{"formula": "InGa5B2O12", "sg": "P21/m, monoclinic", "xc": "r²SCAN", "crystal density [g/cm^3]": 5.87, "energy relative to competing phases [meV/atom]": 44, "cohesive energy (E_coh) [eV/atom]": 5.31}
{"formula": "MgGa2Te4", "sg": "I-4", "xc": "DD-RSH-CAM with spin-orbit coupling", "calculated smallest vertical gap relative to the band gap E_g, both from DD-RSH-CAM [eV]": 0.30}
{"formula": "Zr4CN3", "sg": "I4/mmm", "xc": "r²SCAN", "volume [Å³ per atom]": 12.3}
{"formula": "ZnInPS", "sg": "Pmn21, orthorhombic", "xc": "HSE", "calculated bandgap energy [eV]": 1.56}
{"formula": "CaZn4Ga2Ge2", "sg": "P4/mmm, tetragonal", "xc": "r2SCAN, from the optical spectrum", "intraband plasma energy ħω_p [eV]": 6.03}
{"formula": "LuO(OH)", "sg": "P21/m", "xc": "GGA-PBE", "formation energy per atom [eV/atom]": -2.59}
{"formula": "Zr2HIBr5", "sg": "Amm2, orthorhombic", "xc": "r²SCAN", "transport spin polarization (negative if minority spins dominate) [%]": 0.0, "smallest principal value of the plasma frequency tensor [eV]": 0.08, "maximum ω_p along any direction with the r2SCAN meta-GGA [eV]": 3.20, "resistivity–mean free path product [10⁻¹⁶ Ω m²]": 80.4, "resistivity × electron MFP, best axis [10⁻¹⁶ Ω m²]": 26.9, "rms electron velocity at the Fermi level [10⁵ m/s]": 5.60}
{"formula": "HgPt2Se3", "sg": "P-3m1, trigonal", "xc": "r²SCAN", "crystal density [g/cm^3]": 10.65, "energy relative to competing phases [meV/atom]": -47, "cohesive energy (E_coh) [eV/atom]": 3.67, "N(E_F) [per eV per atom]": 0.12, "experiment": "density 10.9 g/cm³ (jacutingaite, synthetic)"}
{"formula": "melilite-type Ca2BeSi2O7", "xc": "r²SCAN", "magnetization M [μB per atom]": 0.00}
{"formula": "CsRuCuAs2", "sg": "I-4m2, tetragonal", "xc": "r²SCAN", "transport spin polarization (negative if minority spins dominate) [%]": 0.0, "smallest principal value of the plasma frequency tensor [eV]": 0.63, "largest principal value of the plasma frequency tensor [eV]": 4.51, "resistivity–mean free path product [10⁻¹⁶ Ω m²]": 19.5, "resistivity × electron MFP, best axis [10⁻¹⁶ Ω m²]": 13.1, "ρ × λ (worst-case axis) [10⁻¹⁶ Ω m²]": 687.2}
{"formula": "Ag2TaNbO6", "sg": "R3, rhombohedral", "xc": "r²SCAN", "remark": "without LO-TO splitting", "highest optical phonon frequency at Γ [cm-1]": 908}
{"formula": "Rb2AgAsCl6", "sg": "I4/m, tetragonal", "xc": "r2SCAN+rVV10", "volume [Å³ per atom]": 26.8}
{"formula": "orthorhombic LaScO3", "sg": "Pnma, orthorhombic", "xc": "r2SCAN, of the electrons alone, at long wavelengths", "refractive index": 2.152, "birefringence magnitude": 0.041, "experiment": "LaScO3 (Pnma): refractive index 2.11 (film, ellipsometry at 400 nm)"}
{"formula": "ThRu2", "sg": "Fd-3m", "xc": "PET-MAD, harmonic, on a structure that the potential relaxed and DFT didn't", "MLIP-predicted lowest ω_opt(Γ) (< 0 if imaginary) [cm-1]": 39, "highest Γ-point phonon frequency without LO-TO splitting (machine-learning potential) [cm-1]": 218, "minimum phonon frequency over cell-doubling q-points with a machine-learned interatomic potential (negative values denote imaginary frequencies) [cm-1]": 29, "wavenumber of the largest imaginary mode from a machine-learned force field (written as negative, 0 if absent) [cm-1]": 0, "highest phonon frequency from a machine-learned interatomic potential [cm-1]": 223, "average phonon frequency from a machine-learning interatomic potential [cm-1]": 108}
{"formula": "Ta2MoTc", "sg": "Fm-3m, cubic", "xc": "DFT-LDA", "reflectance at a wavelength of 58.4 nm from time-dependent density functional theory [%]": 28.5, "reflectance at a wavelength of 30.4 nm from time-dependent density functional theory [%]": 4.47, "absorption length at 58.4 nm (TDDFT) [nm]": 7.2, "absorption length at 30.4 nm (TDDFT) [nm]": 5.5}
{"formula": "LiAlI4", "sg": "I-4, tetragonal", "xc": "DFT-LDA", "formation energy per atom [eV/atom]": -0.83}